Pb2ZrHfO6 (space group P4/mmm), at 9 GPa
functional: GGA-PBE
atomic volume: 13.8 Å3/atom

TiTa2Si6 (space group C222)
functional: GGA-PBE
atomic volume: 14.5 Å3/atom

LaSO (space group Cmce)
functional: GGA-PBEsol
atomic volume: 18.9 Å3/atom
measured: volume = 19.43 Å³/atom (diffraction)

HfTiGe2 (space group Pmma)
functional: MACE-MPA-0 (machine-learned potential)
atomic volume: 17.6 Å3/atom